DFT results

## Ca1 Co1 O6 Os1 (P312)
r2SCAN+U results
volume per atom: 12.0 Å3/atom

## Rb3Y2ScS6 (C2/m)
r2SCAN+rVV10 results
volume per atom: 26.0 Å3/atom

## Ac2 Se2 Te1 (P-3m1)
r2SCAN+rVV10 results
volume per atom: 35.5 Å3/atom

## Ce1 Fe1 H5 (Immm)
DFT-r2SCAN results
volume per atom: 8.3 Å3/atom

## Ga2 Y1 (I41/amd)
DFT-r2SCAN results
volume per atom: 20.9 Å3/atom
measured: Ga2 Y1 (P6/mmm): volume 21.10 Å³/atom (diffraction)

## Ba2 Ga5 Pt1 (Cmcm)
DFT-r2SCAN results
volume per atom: 23.9 Å3/atom

## Mn1 N1 (C2/m)
DFT-r2SCAN results
volume per atom: 10.5 Å3/atom

## Cu1 Na1 Np1 Te3 (Cmcm)
r2SCAN+rVV10 results
volume per atom: 28.9 Å3/atom

## Am1 C2 O6 Rb1 (C2/c)
DFT-r2SCAN results
volume per atom: 14.3 Å3/atom

## Pb1 S3 Zr1 (Pnma)
DFT-r2SCAN results
volume per atom: 24.6 Å3/atom
measured: volume 23.63 Å³/atom (diffraction)

## Ba3 I2 S4 (C2/c)
r2SCAN+rVV10 results
volume per atom: 32.9 Å3/atom

## F6 K2 Rb1 Y1 (P21/c)
DFT-r2SCAN results
volume per atom: 19.5 Å3/atom

## Fe1 Li2 O4 Sn1 (C2/c)
r2SCAN+U results
volume per atom: 10.2 Å3/atom

## SnSiSe3 (P21/c)
r2SCAN+rVV10 results
volume per atom: 27.5 Å3/atom

## Bi1 Os1 Se1 (P21/c)
DFT-r2SCAN results
volume per atom: 21.4 Å3/atom

## Ge1 Mg8 Pt2 (Immm)
DFT-r2SCAN results
volume per atom: 18.6 Å3/atom